Calculated properties

formula	symmetry	theory	result	lab value
calcium cobalt boride (CaCoB<sub>4</sub>)	Cmmm, orthorhombic	DFT (PBEsol)	magnetization M 0.00 Bohr magnetons per atom	-
SrSi<sub>2</sub>B<sub>2</sub>O<sub>8</sub>	P-3, trigonal	r2SCAN meta-GGA	ΔH<sub>f</sub> -2.98 eV/atom	-
cubic WSrO<sub>3</sub>	-	r2SCAN meta-GGA	rms Fermi velocity 5.19 10⁵ m/s	-
silver iodide (AgI)	P6<sub>3</sub>/mmc, hexagonal	r²SCAN+D4	DOS effective mass of electrons m<sub>de</sub> 0.17 m_e; closest approach in energy of the next band to the lowest conduction band in the vicinity of the CBM 2.04 eV; lightest principal electron mass 0.12 m_e; maximum directional electron effective mass 0.38 m_e; vertical energy gap from the conduction band edge to the next band up 2.20 eV; m*<sub>DOS</sub>,h 4.46 m_e	AgI (phase not stated): electron mass = 0.53 m_e (weighted average over directions)
barium beryllium chloride (Ba<sub>2</sub>BeCl<sub>6</sub>)	Fm-3m, cubic	r²SCAN+rVV10	theoretical direct band gap 4.73 eV	-
Na-Au-Pb compound Na<sub>2</sub>AuPb	F-43m, cubic	linear response in PBEsol	electron-phonon coupling parameter λ<sub>el</sub>-ph 0.47	-
Li-Zn-Al compound Li<sub>2</sub>ZnAl	F-43m, cubic	r²SCAN+rVV10, from the optical spectrum	Drude plasma frequency 7.25 eV	-
BeBC<sub>3</sub>N<sub>3</sub>	R3m, rhombohedral	r2SCAN meta-GGA	high-frequency dielectric constant ε<sub>∞</sub> 3.00; wavenumber of the lowest optical phonon at the Γ point 123 cm^-1; highest phonon frequency at Γ with the non-analytical term correction 2284 cm^-1	-
copper iron gallium telluride (Cu<sub>2</sub>FeGaTe<sub>4</sub>)	I-4, tetragonal	HSE06 hybrid DFT	theoretical direct band gap 0.86 eV	-
Re-Be compound Re<sub>2</sub>Be	P6<sub>3</sub>/mmc, hexagonal	r2SCAN meta-GGA	ΔH<sub>f</sub> 0.03 eV/atom	-
Rb-Au-Sn compound Rb<sub>4</sub>Au<sub>7</sub>Sn<sub>2</sub>	R-3m, rhombohedral	r2SCAN meta-GGA	crystal density 8.22 g/cm3; decomposition energy ΔE<sub>d</sub> (compound minus competing phases) -24 meV atom⁻¹; cohesive energy (E<sub>coh</sub>) 2.96 eV/atom; DOS at the Fermi level 0.25 per eV per atom	-
silver vanadium oxide (Ag<sub>3</sub>VO<sub>4</sub>)	R3c, rhombohedral	r2SCAN meta-GGA	atomic volume 14.3 A^3/atom	Ag3VO4 (C2/c): volume = 14.55 Å³/atom (153 K, diffraction)